| Crystal | Space group | Case | Functional | Remark | Calculated cell absorber Eg [eV] | measured |
|---|---|---|---|---|---|---|
| Bi2 Cd1 O5 | Pbca | light: 638, lifetime: 1, gap: HSE06, bands: semilocal, shift: -0.17 | HSE06, with r²SCAN's spin-orbit correction and a shift set by hand | with an input set by hand | 1.28 | - |
| Ba1 O1 Se1 Zn1 | Cmcm | light: lamp, lifetime: 1, gap: HSE06, bands: semilocal | HSE06, with r²SCAN's spin-orbit correction | - | 2.97 | - |
| Cu3 Ga3 Se2 Te4 | C2 | - | HSE06, with r²SCAN's spin-orbit correction | - | 1.18 | - |
| chalcopyrite magnesium silicon arsenide | - | light: 450, lifetime: 1, gap: HSE06, bands: semilocal | HSE06, with r²SCAN's spin-orbit correction | - | 1.77 | band gap 1.83 eV |
| In2TeSe | P-6m2 | - | HSE06, with r²SCAN's spin-orbit correction | - | 0.61 | - |
| Bi1 Na3 O4 | P2/c | light: sun, lifetime: 1, gap: G0W0, bands: semilocal | G0W0@r²SCAN, with r²SCAN's spin-orbit correction | - | 3.29 | band gap 2.61 eV (monoclinic, powder) |
| K2SiAs2 | Ibam | light: lamp, lifetime: 1, gap: HSE06, bands: semilocal, electron mobility: 500, hole mobility: 500 | HSE06, with r²SCAN's spin-orbit correction | with an input set by hand | 1.70 | - |
| Bi2 I1 In1 Se4 | C2/m | - | HSE06, with r²SCAN's spin-orbit correction | - | 1.34 | - |
| orthorhombic lanthanum gallate | Pnma | - | HSE06, with r²SCAN's spin-orbit correction | - | 5.42 | band gap 4.4 eV (orthorhombic perovskite) |
| Bi2 S6 Sr5 Te2 | P3̄m1 | - | HSE06, with r²SCAN's spin-orbit correction | - | 0.69 | - |
| Ruddlesden–Popper Sr3Ti2O7 | I4/mmm | - | HSE06, with r²SCAN's spin-orbit correction | - | 3.45 | band gap 3.44 eV (powder, 295 K, diffuse reflectance) |
| Ag1 Ba2 F2 In1 P2 | P4̄m2 | - | HSE06, with r²SCAN's spin-orbit correction | - | 1.01 | - |
| Al1 In3 P4 | I4̄2m | light: 638, lifetime: 1, gap: HSE06, bands: semilocal, shift: -0.08 | HSE06, with r²SCAN's spin-orbit correction and a shift set by hand | with an input set by hand | 1.90 | Al1 In3 P4 (alloy, P63mc): band gap 2.05 eV (nanostructure, 300 K, cathodoluminescence) |
| Te4 Tl1 Y1 | P4/nbm | - | HSE06, with r²SCAN's spin-orbit correction | - | 0.44 | - |
| Hg1 Mg1 P4 Sn2 | I4̄ | - | HSE06, with r²SCAN's spin-orbit correction | - | 1.33 | - |
| CuPN2 | I-42d | - | HSE06, without spin-orbit coupling | - | 3.33 | - |